First-principles data

When Cs₂CuNbSe₄ in Fddd is calculated with AM05, the theoretical direct gap Eg^dir is 2.04 eV. We ran DD-r2SCANH with spin-orbit coupling on cubic ZnTe (at the r2SCAN+rVV10 geometry) and found that its theoretical direct gap Eg^dir is 2.29 eV. In experiments on ZnTe (F-43m), the band gap is 2.2 eV (approximate). When Ta₃N₅ in Cmcm (r²SCAN-relaxed geometry) is calculated with r2SCANh, the theoretical direct gap Eg^dir is 2.45 eV. When rock salt NaF in Fm3̄m is calculated with HSE06+D3, the theoretical direct gap Eg^dir is 8.83 eV. As measured, it has a band gap of 11.5 eV. When helvine (Be₃Mn₄Si₃O₁₂S) is calculated with BLYP, the theoretical direct gap Eg^dir is 2.45 eV. When Bi12TiO20 in I23 (on the r2SCAN structure) is calculated with DD-RSH-CAM with spin-orbit coupling, the theoretical direct gap Eg^dir is 4.17 eV. We ran r2SCANh on Pb7O4(BO3)Br3 in C2/c (on the r2SCAN structure) and found that its theoretical direct gap Eg^dir is 2.93 eV. When K₃SmGa₃B₁₂S₁₂I in P6₃22 is calculated with HSEsol (remark: 4f levels left out), the theoretical direct gap Eg^dir is 3.40 eV. In the lab, it shows an optical gap of 2.35 eV (diffuse reflectance). We ran DD-r2SCANH on Tm₂S₃ in Ia3̄ (r²SCAN-relaxed geometry) (remark: 4f levels left out) and found that its theoretical direct gap Eg^dir is 3.72 eV. When Cs2ZnGe3Te8 in P212121 (on the r2SCAN+rVV10 structure) is calculated with G0W0 from HSE06, the theoretical direct gap Eg^dir is 1.56 eV. In experiments on Cs2ZnGe3Te8 (P212121), the band gap is 1.07 eV (orthorhombic). When wolframite-type MnMoO₄ is calculated with r2SCAN0, the theoretical direct gap Eg^dir is 4.02 eV. When half-Heusler LiZnP is calculated with DFT-HSE06, the theoretical direct gap Eg^dir is 2.51 eV. We ran G0W0 from r2SCAN, plus r2SCAN's shift by spin-orbit coupling on NaGe₃P₃ in Pmc2₁ (r²SCAN-relaxed geometry) and found that its theoretical direct gap Eg^dir is 2.28 eV. We ran DFT-HSE06 on Cs3Bi2I6Cl3 in P-3m1 (on the r2SCAN+rVV10 structure) and found that its theoretical direct gap Eg^dir is 2.68 eV. As measured, it has an optical gap of 2.07 eV. We ran DD-RSH-CAM with spin-orbit coupling on CsLaP₄O₁₂ in P2₁ (r²SCAN-relaxed geometry) and found that its theoretical direct gap Eg^dir is 10.16 eV. We ran HSEsol on rock salt SrSe and found that its theoretical direct gap Eg^dir is 3.58 eV. Measurements on it find a smallest direct gap of 4.47 eV (NaCl structure, 2 K, at X). When 1:2 ordered perovskite Ba₃MgTa₂O₉ is calculated with B3LYP, the theoretical direct gap Eg^dir is 5.41 eV. When corundum-type Mg4Ta2O9 in P-3c1 (on the r2SCAN structure) is calculated with TASK, the theoretical direct gap Eg^dir is 5.62 eV. When BaHgSe₂ in Pmc2₁ (at the r2SCAN+rVV10 geometry) is calculated with r2SCANh, the theoretical direct gap Eg^dir is 1.67 eV. Experimentally, BaHgSe2 (Pmc21) has a band gap of 1.56 eV (optical diffuse reflectance spectroscopy). When hexagonal La2O2S in P-3m1 (on the r2SCAN structure) is calculated with mBJ, the theoretical direct gap Eg^dir is 3.92 eV. We ran QSGW on Na₂Ta₄O₁₁ in R3̄c (r²SCAN-relaxed geometry) and found that its theoretical direct gap Eg^dir is 6.65 eV. As measured, it has a smallest direct gap of 4.5 eV (powder, UV-vis diffuse reflectance). When PbCrO4 in P21/c (on the r2SCAN structure) is calculated with DFT-HSE06, the theoretical direct gap Eg^dir is 2.94 eV. Measurements on it find a band gap of 2.3 eV. We ran HSE06 with spin-orbit coupling on Ga₂Sn₂S₅ in Pna2₁ (r²SCAN-relaxed geometry) and found that its theoretical direct gap Eg^dir is 2.36 eV. When Mg₂Pb in Fm3̄m is calculated with HSE06+D3, the theoretical direct gap Eg^dir is 1.00 eV. When NaAsSe2 in Pbca is calculated with DFT-r2SCAN, the theoretical direct gap Eg^dir is 1.33 eV. Experimentally, NaAsSe2 (Pc) has an optical gap of 1.87 eV (roughly, from a Tauc plot that assumes a direct gap, at room temperature, by diffuse reflectance, on a powder). We ran HSE06+D3 on KH₃Se₂O₆ in Pbcn and found that its theoretical direct gap Eg^dir is 6.28 eV. Experimentally, KH3Se2O6 (Pbcn) has an optical gap of 4.88 eV (single crystal, 293 K, optical absorption edge). When BaZnOS in Cmcm is calculated with r2SCAN0, the theoretical direct gap Eg^dir is 4.80 eV. When CaZn₂N₂ in P3̄m1 (r²SCAN-relaxed geometry) is calculated with CAM-B3LYP, the theoretical direct gap Eg^dir is 4.79 eV. Experiment gives CaZn2N2 (P-3m1) a band gap of 1.9 eV (crystalline CaZn2N2, powder, 300 K, optical absorption). When chalcopyrite-type ZnSnP₂ is calculated with MS2, the theoretical direct gap Eg^dir is 1.18 eV. As measured, ZnSnP2 (I-42d) has a band gap of 1.45 eV (298 K). When inverse spinel NiFe₂O₄ in Imma is calculated with PBE0, the theoretical direct gap Eg^dir is 3.90 eV. When orthorhombic PdSe₂ (r²SCAN-relaxed geometry) is calculated with G0W0 from PBE, the theoretical direct gap Eg^dir is 1.29 eV. When monoclinic CuF₂ is calculated with r2SCAN0, the theoretical direct gap Eg^dir is 6.48 eV.